ZnGa2GeN4 in Pmn21 was studied in r²SCAN, from the elastic constants, where its longitudinal sound speed of a polycrystal equals 7.43 km/s, its shear sound speed of a polycrystal equals 4.23 km/s and its Debye temperature from the elastic constants equals 621 K.
Within Boltzmann equation in r²SCAN+rVV10, with Si's mass set to 118.7, ordered Sn0.375Ge0.5Si0.125 in C2 (temperature: 300, mass of: Si, mass: 118.7) is found to have a mean lattice thermal conductivity at 300 K by the Boltzmann equation in r2SCAN, with one element's mass changed of 25.16 W/(m K), a lattice thermal conductivity in its best direction at 300 K by the Boltzmann equation in r2SCAN, with one element's mass changed of 25.94 W/(m K), a lattice thermal conductivity in its worst direction at 300 K by the Boltzmann equation in r2SCAN, with one element's mass changed of 24.60 W/(m K), a ratio of the best direction's lattice thermal conductivity to the worst's at 300 K by the Boltzmann equation in r2SCAN, with one element's mass changed of 1.05, a mean lattice thermal conductivity with one isotope of each element at 300 K by the Boltzmann equation in r2SCAN, with one element's mass changed of 26.62 W/(m K) and a mean width of the phonons, as a share of their frequency, at 300 K by the Boltzmann equation in r2SCAN, with one element's mass changed of 0.47 %.
Within DFT-r2SCAN, B2LaLuO6 in P-1 is found to have a volume of 11.9 Å³/atom.
Within DFT-HSE06, S2SiZn2 in Imm2 is found to have an energy of formation of -0.65 eV/atom.
Ba2O5Y2 in C2/m was studied in DFT-r2SCAN, where its lattice thermal conductivity along a at 300 K by the Boltzmann equation in r2SCAN equals 4.83 W/(m K), its lattice thermal conductivity along b at 300 K by the Boltzmann equation in r2SCAN equals 5.05 W/(m K), its lattice thermal conductivity along c at 300 K by the Boltzmann equation in r2SCAN equals 3.59 W/(m K), its free path beyond which half of the heat is carried at 300 K by the Boltzmann equation in r2SCAN equals 40.2 nm, its mean lattice thermal conductivity with one isotope of each element at 300 K by the Boltzmann equation in r2SCAN equals 4.67 W/(m K) and its share of the heat-carrying phonons' scattering that is by four-phonon collisions at 300 K by the Boltzmann equation in r2SCAN equals 5.8 %.
Within DFT-r2SCAN, B2Co3Hf in P6/mmm is found to have an energy of formation of -0.49 eV/atom.
Within r²SCAN+rVV10, Be4CdTe5 in Pma2 (without spin polarization) is found to have an energy of formation of -0.44 eV/atom.
Within a fit to the RPA's screening (on r²SCAN's bands), ZnAl3ZrN5 in P21 is found to have an inverse range of the screening of 1.38 Å⁻¹.
Pt2SnS6 in P-31m was studied in r²SCAN+rVV10, where its net moment equals 0.00 μB/atom.
Zr4O5N2 in C2/c was studied in DFT-r2SCAN, where its density equals 5.95 g/cm³ and its cohesive energy equals 7.30 eV/atom.
B2MgO6Si in R-3 was studied in BSE on r²SCAN, where its linear dichroism of the B K edge equals 29.60 Mb.
A (10-12)-oriented surface of C3SiV4 in P63/mmc was studied in DFT-r2SCAN, where its work function equals 3.89 eV.
A (0001)-oriented surface of As2Li2Th in P-3m1 was studied in r²SCAN+rVV10, where its ionization energy equals 3.78 eV.
Within HSE06+D3, δ-GaSe in P63mc is found to have a calculated least direct gap of 1.78 eV, a calculated band gap with spin-orbit coupling of 1.68 eV, a density of 5.22 g/cm³ and an energy above competing phases of -84 meV/atom. In the lab, GaSe (P63mc) shows a band gap of 2.3 eV (film, 3 layers, 77 K, scanning tunnelling spectroscopy) and a band gap of 3.5 eV (film, 1 layer, 77 K, scanning tunnelling spectroscopy). In the lab, GaSe (hexagonal) shows a density of 5.03 g/cm³ (300 K).
In2S3 in Cm was studied in DFT-r2SCAN, where its density equals 4.54 g/cm³, its energy above competing phases equals 33 meV/atom and its cohesive energy equals 3.47 eV/atom. In the lab, In2S3 (I41/amd) shows a cohesive energy of 3.45 eV per atom (heats of formation). In the lab, In2S3 (β, I41/amd) shows a density of 4.63 g/cm³ (300 K).
Within derived from Boltzmann transport at a constant relaxation time (r²SCAN's bands fitted to HSE06's, with spin-orbit coupling), and from Boltzmann transport with scattering in proportion to the density of states (r²SCAN's bands fitted to HSE06's, with spin-orbit coupling), ordered Sn0.75Ge0.25 in Pmn21 (temperature: 300, bands: hse06) is found to have a Seebeck coefficient without doping at 300 K on which both models agree of 0.0 μV/K.
The (10-10) surface of BaPd5 in P6/mmm was studied in DFT-r2SCAN, where its surface energy equals 1.27 J/m2.
Within DFT-r2SCAN, spinel magnesium gallate is found to have an electronic permittivity by r2SCAN of 3.43.
NaSnTe3Y in C2/m was studied in r²SCAN+rVV10, where its net moment equals 0.00 μB/atom.
Ti8Ir5Ag3Sn6As2 in I-43m was studied in HSEsol, where its net moment equals 0.00 μB/atom.
Si10Ta2W3 in C2/m was studied in DFT-r2SCAN, where its net moment equals 0.00 μB/atom.
Within r²SCAN+U+rVV10, CuLuO3 in P63cm is found to have a density of 8.22 g/cm³, an energy above competing phases of 89 meV/atom and a states at Fermi level of 0.10 per eV per atom.
Within r²SCAN+U, CaCo5O10 in P-1 is found to have a free path beyond which half of the heat is carried at 300 K by the Boltzmann equation in r2SCAN+U of 41.6 nm and a share of the heat-carrying phonons' scattering that is by four-phonon collisions at 300 K by the Boltzmann equation in r2SCAN+U of 4.1 %.
Within r²SCAN+U, AgCuO4Rh2 in P-6m2 is found to have a volume of 12.2 Å³/atom.